Calculated properties

[r2SCAN+D3(BJ)] arsenolite (As2O3) [Fd-3m]: density = 4.048 g/cm³, mean distance to the nearest neighbour = 1.805 Å, lattice constant a = 10.91 Å, mean distance from the As site to its 3 nearest neighbours = 1.805 Å; vs lab value: density 3.87 g/cm³ (arsenolite, 298 K, X-ray density), a = 11.08 Å (cubic)
[PBEsol] cubic Na3Bi: density = 4.204 g/cm³, mean distance to the nearest neighbour = 3.291 Å, lattice constant a = 7.601 Å, mean distance from the Na site to its 8 nearest neighbours = 3.291 Å; vs lab value: Na3Bi (hexagonal, P63/mmc): density 3.7 g/cm³ (calculated density)
[PBEsol] Nb2Si3C5 [R3m]: density = 4.670 g/cm³, mean distance to the nearest neighbour = 1.946 Å, lattice constant a = 3.167 Å, lattice constant c = 40.55 Å, mean distance from the Nb site to its 4 nearest neighbours = 2.060 Å
[PBE] Al4In4Sb5As3 [P3m1]: density = 4.741 g/cm³, mean distance to the nearest neighbour = 2.674 Å, lattice constant a = 4.408 Å, lattice constant c = 29.15 Å, mean distance from the In site to its 4 nearest neighbours = 2.764 Å
[r2SCAN] cobalt platinum nickel silicide Co2PtNiSi4 [Pm]: density = 8.036 g/cm³, mean distance to the nearest neighbour = 2.279 Å, lattice constant a = 5.146 Å, lattice constant b = 3.337 Å, lattice constant c = 5.824 Å, β of the conventional cell = 90.32 °
[PBEsol] PdCo3GeSi3 [Pm]: density = 7.325 g/cm³, mean distance to the nearest neighbour = 2.289 Å, lattice constant a = 5.276 Å, lattice constant b = 3.163 Å, lattice constant c = 5.980 Å, β of the conventional cell = 90.52 °
[PBEsol] L12 Ni3Fe [Pm-3m], +2.4% biaxial strain in the (001) plane: density = 8.915 g/cm³, mean distance to the nearest neighbour = 2.461 Å, shortest distance from Fe to its first shell of neighbours = 2.461 Å, longest distance from Fe to its first shell of neighbours = 2.525 Å, strain normal to the (001) plane = -2.789 %
[PBEsol] AuCu3-type ScPd3: density = 9.847 g/cm³, mean distance to the nearest neighbour = 2.790 Å, lattice constant a = 3.945 Å, mean distance from the Sc site to its 12 nearest neighbours = 2.790 Å; vs lab value: a = 3.982 Å (diffraction)
[r2SCAN] Ru4GeP [P4mm]: density = 9.970 g/cm³, mean distance to the nearest neighbour = 2.323 Å, lattice constant a = 3.787 Å, lattice constant c = 5.897 Å, mean distance from the Ge site to its 9 nearest neighbours = 2.600 Å
[PBE] Sc2In3YN6 [Cm]: density = 6.543 g/cm³, mean distance to the nearest neighbour = 2.302 Å, lattice constant a = 17.03 Å, lattice constant b = 3.330 Å, lattice constant c = 5.764 Å, β of the conventional cell = 109.4 °
[PBEsol] hafnium tin sulfide HfSnS4 [Pc]: density = 5.935 g/cm³, mean distance to the nearest neighbour = 2.535 Å, lattice constant a = 5.956 Å, lattice constant b = 6.296 Å, lattice constant c = 6.357 Å, β of the conventional cell = 93.00 °
[PBEsol] Ca-Mg-Y compound CaMg4Y [P-6m2]: density = 2.377 g/cm³, mean distance to the nearest neighbour = 3.169 Å, lattice constant a = 6.095 Å, lattice constant c = 9.822 Å, mean distance from the Y site to its 16 nearest neighbours = 3.588 Å
[LDA] lutetium indium gallium oxide Lu2InGaO6 [P-3m1]: density = 8.122 g/cm³, mean distance to the nearest neighbour = 2.110 Å, lattice constant a = 3.460 Å, lattice constant c = 12.44 Å, mean distance from the Lu site to its 5 nearest neighbours = 2.073 Å
[PBE] ordered In1.5Al0.5O3 [R32], ordered R3 structure with 38% unlike-atom pairs: density = 6.446 g/cm³, mean distance to the nearest neighbour = 2.033 Å, lattice constant a = 5.393 Å, lattice constant c = 28.69 Å
[PBEsol] Ag2CrO4 [Cmcm]: density = 5.853 g/cm³, mean distance to the nearest neighbour = 1.824 Å, lattice constant a = 5.994 Å, lattice constant b = 9.139 Å, lattice constant c = 6.872 Å, mean distance from the Ag site to its first shell of neighbours = 2.375 Å; vs lab value: Ag2CrO4 (Pnma): density 5.63 g/cm³ (298 K)
[PBE] manganese phosphide Mn4P [Pm-3m] (remark: not the ground state): density = 5.198 g/cm³, mean distance to the nearest neighbour = 2.334 Å, lattice constant a = 4.311 Å, mean distance from the P site to its 6 nearest neighbours = 2.155 Å
[PBE] samarium aluminum germanide SmAlGe [I4_1md]: density = 6.018 g/cm³, mean distance to the nearest neighbour = 2.740 Å, lattice constant a = 4.304 Å, lattice constant c = 14.90 Å, mean distance from the Sm site to its 12 nearest neighbours = 3.286 Å; vs lab value: a = 4.193, c = 14.573 Å (LaPtSi-type tetragonal, 300 K, powder XRD)
[PBEsol] yttrium fluoride YF3 [P-3m1] (remark: doubtful): density = 4.211 g/cm³, mean distance to the nearest neighbour = 2.236 Å, lattice constant a = 3.919 Å, lattice constant c = 4.326 Å, mean distance from the Y site to its 8 nearest neighbours = 2.273 Å; vs lab value: YF3 (Pnma): density 5.07 g/cm³
[PBEsol] cubic CaTiO3: density = 3.960 g/cm³, mean distance to the nearest neighbour = 2.084 Å, lattice constant a = 3.849 Å, mean distance from the Ca site to its 12 nearest neighbours = 2.721 Å; vs lab value: a = 3.81 Å (E2_1 (perovskite type)); CaTiO3 (perovskite, Pnma): density 4 g/cm³ (approximate)
[PBEsol] titanium chromium carbide TiCrC [R3m]: density = 5.605 g/cm³, mean distance to the nearest neighbour = 1.990 Å, lattice constant a = 2.953 Å, lattice constant c = 13.17 Å, mean distance from the Cr site to its 3 nearest neighbours = 1.934 Å
[PBE+D3(BJ)] Al4Te2SeS [P3m1]: density = 3.700 g/cm³, mean distance to the nearest neighbour = 2.519 Å, lattice constant a = 3.857 Å, lattice constant c = 16.52 Å, mean distance from the Al site to its 4 nearest neighbours = 2.541 Å
[PBE] zirconium tungsten nitride ZrWN2 [P4/mmm]: density = 11.30 g/cm³, mean distance to the nearest neighbour = 2.232 Å, lattice constant a = 3.159 Å, lattice constant c = 4.464 Å, mean distance from the Zr site to its 6 nearest neighbours = 2.233 Å
[PBE+D3(BJ)] ordered WSe1.5Te0.5 [P2_1/m]: density = 9.615 g/cm³, mean distance to the nearest neighbour = 2.568 Å, lattice constant a = 5.766 Å, lattice constant b = 3.335 Å, lattice constant c = 13.15 Å, β of the conventional cell = 90.76 °
[PBEsol] hafnium tungsten oxide HfWO5 [Pmma]: density = 8.402 g/cm³, mean distance to the nearest neighbour = 1.915 Å, lattice constant a = 7.364 Å, lattice constant b = 3.822 Å, lattice constant c = 6.211 Å, mean distance from the Hf site to its first shell of neighbours = 2.124 Å
[r2SCAN] quartz-type BAsO4: density = 3.984 g/cm³, mean distance to the nearest neighbour = 1.508 Å, lattice constant a = 4.563 Å, lattice constant c = 10.38 Å, mean distance from the As site to its 4 nearest neighbours = 1.690 Å; vs lab value: density 4.004 g/cm³ (high-pressure trigonal, quartz type, calculated from X-ray cell), a = 4.547, c = 10.304 Å (diffraction)
[PBE+D3(BJ)] ordered InSe0.5S0.5 [P-6m2] (remark: doubtful): density = 5.143 g/cm³, lattice constant c = 16.29 Å
[PBE] ruthenium silicide RuSi2 [P6/mmm]: density = 6.455 g/cm³, mean distance to the nearest neighbour = 2.502 Å, lattice constant a = 4.132 Å, lattice constant c = 2.736 Å, shortest distance from Ru to another atom = 2.736 Å
[PBE] SiGeC4P8 [P-43m]: density = 0.833 g/cm³, mean distance to the nearest neighbour = 1.729 Å, lattice constant a = 9.247 Å, mean distance from the P site to its first shell of neighbours = 1.624 Å
[PBEsol] Ba2LaAsO6 [Fm-3m]: density = 6.572 g/cm³, mean distance to the nearest neighbour = 2.135 Å, lattice constant a = 8.391 Å, mean distance from the As site to its 6 nearest neighbours = 1.868 Å
[PBE] potassium barium bismuth oxide KBa4Bi3O [I4/mcm]: density = 5.831 g/cm³, mean distance to the nearest neighbour = 2.930 Å, lattice constant a = 9.102 Å, lattice constant c = 16.93 Å, mean distance from the Bi site to its first shell of neighbours = 3.954 Å; vs lab value: a = 8.967, c = 16.664 Å (293 K, diffraction)
[PBEsol] Mg2HfZrO6 [P4/mmm]: density = 5.161 g/cm³, mean distance to the nearest neighbour = 2.187 Å, lattice constant a = 4.054 Å, lattice constant c = 8.112 Å, mean distance from the Mg site to its 12 nearest neighbours = 2.867 Å
[PBEsol] In2GaP2Sb [P3m1]: density = 5.052 g/cm³, mean distance to the nearest neighbour = 2.530 Å, lattice constant a = 4.195 Å, lattice constant c = 20.83 Å, mean distance from the P site to its 4 nearest neighbours = 2.524 Å